Simulation summary

VIrSi [F-43m, cubic] by PET-OMat-S (machine-learned potential) => volume 15.8 Å³/atom
PtTe [R3m, rhombohedral] by r²SCAN (remark: without LO-TO splitting) => top optical phonon 193 cm-1; vs expt.: PtTe (R-3m): highest zone-centre phonon = 185.1 cm⁻¹ (film, Raman)
ordered Zr0.5Ti1.5C [Pm, monoclinic] by PET-OMat-S (machine-learned potential) => volume 14.3 Å³/atom
AgTl2AlF6 [Fm-3m] by WC => volume 15.2 Å³/atom
Ba2CuZnSn2 [P-6m2] by PET-OMAD-S (machine-learned potential) => elastic constant C44 20.70 GPa, Poisson's ratio (Hill average) 0.282, longitudinal speed of sound in a polycrystal 3.296 km/s, transverse speed of sound in a polycrystal 1.816 km/s, elastic Debye temperature 194.2 K
Zr3FeO [Pm-3m, cubic], keeping the Zr3TiO lattice by rSCAN => calculated band gap 0.00 eV
layered LiRhO2 [R-3m, rhombohedral] by RPA@r2SCAN => energy of formation -1.41 eV/atom
PtIn2 [Fm-3m], +1.5% uniaxial strain along [110] by HSE06 => density of states within about 0.2 eV of the Fermi level 0.332 states/eV per atom, mean Fermi velocity 13.10 10⁵ m/s, energy relative to the unstrained cell 1.743 meV/atom, uniaxial stress, positive in tension 1.774 GPa
Cs2HgPbCl6 [Fm-3m, cubic] by PET-MAD-S 1.6 (machine-learned potential) => shear modulus (Hill average) 9.52 GPa, Young's modulus (Hill average) 25.66 GPa, elastic constant C11 43.68 GPa, elastic constant C12 20.24 GPa, elastic constant C44 8.28 GPa, Poisson's ratio (Hill average) 0.347
Sn4PbSi3 [R3m, rhombohedral], keeping the Sn4GeSi3 lattice by MS2 => density of states within about 0.2 eV of the Fermi level 0.165 states/eV per atom
Sr2AgAuO4 [C2/m, monoclinic] by HSE06 => lowest optical phonon at the zone centre (negative if imaginary) 61.95 cm⁻¹
ordered Sn0.5Ge0.5 [R-3m, rhombohedral], under biaxial strain of -2% in the (0001) plane by r²SCAN => strain normal to the (0001) plane 1.139 %
Mo3SnS6Se2 [P3m1] by rVV10 => density of states within about 0.4 eV of the Fermi level 0.093 states/eV per atom, shear modulus (Hill average) 20.34 GPa, Young's modulus (Hill average) 53.98 GPa, elastic constant C11 172.0 GPa, elastic constant C12 53.00 GPa, elastic constant C13 12.66 GPa
MgGa2SiP4 [I-42m] by r²SCAN => volume 20.6 Å³/atom
Sc3NiCu2 [Cmmm], -3% biaxial strain in the (001) plane by r²SCAN (remark: without LO-TO splitting) => top optical phonon 257 cm-1
ZnAl2SeS3 [Cm, monoclinic] by PET-OMat-S (machine-learned potential) => energy of formation -0.96 eV/atom
ScAu4Zn3 [P4/mmm, tetragonal] by PET-OMAD-S (machine-learned potential) => elastic constant C44 45.70 GPa, Poisson's ratio (Hill average) 0.405, longitudinal speed of sound in a polycrystal 3.417 km/s, transverse speed of sound in a polycrystal 1.366 km/s, elastic Debye temperature 182.1 K
TaPt [Cmcm, orthorhombic], under biaxial strain of +3% in the (010) plane by LDA (remark: without LO-TO splitting) => top optical phonon 177 cm-1
TaAu3 [P4/mmm] by r2SCAN+SOC => density of states within about 0.2 eV of the Fermi level 0.529 states/eV per atom, mean Fermi velocity 6.556 10⁵ m/s
Al5PSb4 [R3m], at 4.5 GPa by HSE06 => calculated smallest direct gap 1.052 eV
Y2CoRu3P4 [C222, orthorhombic], ε_biax = +2% in the (001) plane, all other strains zero by vdW-DF3-opt2 => calculated band gap 0.00 eV
K2InBiIBr5 [P1, triclinic] by r²SCAN => volume 40.3 Å³/atom
Pb3ZnSn2S6 [C2/m, monoclinic], keeping the Pb3CdSn2S6 lattice by PBEsol => mean distance to the nearest neighbour 2.660 Å, mean distance from the Zn site to its 6 nearest neighbours 2.652 Å
magnesium fluorosilicate [Fm-3m, cubic] by PET-MAD-S 1.6 (machine-learned potential) => volume 12.2 Å³/atom